How well do first-principles methods describe DyNi10Si2 (P4/nmm)?

Volume. Calculations give 11.94 Å³/atom with PBE and 11.66 Å³/atom with r2SCAN. In the lab it is 12.00 Å³/atom (diffraction).

Lattice constant c. Calculations give 4.664 Å with PBE. In the lab it is 4.66 Å (diffraction).

Lattice constant a. Calculations give 8.158 Å with PBE. In the lab it is 8.183 Å (diffraction).